First-principles data

| Formula | Space group | Case | Theory | Remark | Result | experiment |
|---|---|---|---|---|---|---|
| monoclinic ScGa₃N₂As₂ | Cm | P = 3 GPa | OFR2 | - | calculated energy gap 0.00 eV | - |
| Mn4Si7 | P-4c2 | +0.8% uniaxial strain along [001] | HISS | - | calculated energy gap 1.49 eV | unstrained Mn4Si7 (P-4c2): band gap = 0.6 eV (from intrinsic conduction above 500 C, compositions MnSi1.73 to MnSi1.75) |
| CdMnS2 | Cm | +1% biaxial strain in the (100) plane, other dimensions held | HSE06 hybrid DFT | - | largest local magnetic moment (spin contribution) 4.425 Bohr magnetons | - |
| rhombohedral Ga₆C₃N₂ | R-3m | - | r2SCAN meta-GGA | - | DOS near EF (about ±0.4 eV) 0.051 states/eV per atom; modulus of rigidity (Hill average) 99.44 GPa; VRH Young's modulus 246.2 GPa; elastic stiffness c11 317.6 GPa; elastic stiffness c12 118.2 GPa; elastic stiffness c13 63.32 GPa | - |
| orthorhombic Ca₈BiSbTe₄Br₂ | C222 | - | r2SCAN meta-GGA | - | electron effective mass 0.35 mₑ | - |
| trigonal S | P3₂21 | ε_biax = +4.5% in the (11-20) plane | B3LYP | - | calculated energy gap 3.13 eV | unstrained S (Fddd): band gap = 2.65 eV (direct) |
| triclinic HfTi₃CN₂ | P1 | ε_[100] = -0.8%, uniaxial | DFT (PBEsol) | - | DOS near EF (about ±0.4 eV) 0.344 states/eV per atom; E_strain 0.746 meV per atom; uniaxial stress (tension positive) -2.652 GPa | - |
| cubic CoSi | P2₁3 | using the VSi cell parameters | DFT (PBEsol) | - | calculated energy gap 0.00 eV | - |
| trigonal Zn₂Hg₂SSe₃ | P3m1 | using the Cd₂Hg₂SSe₃ cell parameters | DFT (PBEsol) | - | elastic stiffness c44 18.04 GPa; ν (Hill average) 0.249; longitudinal sound velocity vl (polycrystalline) 3.142 km s⁻¹; aggregate shear-wave velocity VS 1.815 km s⁻¹; Debye temperature (elastic) 198.2 K | - |
| hexagonal Ag₂Ge₃ | P6₃/mmc | - | HSEsol | doubtful: it relaxed to a cell whose proportions differ from the given one's by over 8% | cell volume per atom 19.5 Å^3/atom | - |
| trigonal LaGaN₂ | P3₁21 | ε_[0001] = -3.6%, uniaxial | TASK | doubtful | orientationally averaged effective hole mass (harmonic average) 1.377 mₑ | - |
| trigonal HfO₂ | P3₁21 | - | GW (G₀W₀@PBE) | - | calculated energy gap 6.24 eV | HfO2 (phase not stated): band gap = 5.8 eV (approximate) |
| monoclinic HfTi₂Zn₂Al₂ | C2/m | - | HSE06 hybrid DFT | - | cell volume per atom 16.5 Å^3/atom | - |
| triclinic C₃₀H₁₂O₄ | P-1 | P = 8 GPa | HSE06+D3(BJ) | - | calculated energy gap 1.44 eV | C30H12O4 (P-1): optical gap = 2.2 eV (film, UV-vis absorption onset) |
| rhombohedral Ge₄SF₆ | R3 | - | vdW-DF-C09 | doubtful: it includes the strain energy of another functional's geometry | E_f -1.76 eV atom⁻¹ | - |
| monoclinic C₆H₆BrN | P2₁/m | - | DFT-LDA | doubtful: it includes the strain energy of another functional's geometry | E_f -0.09 eV atom⁻¹ | - |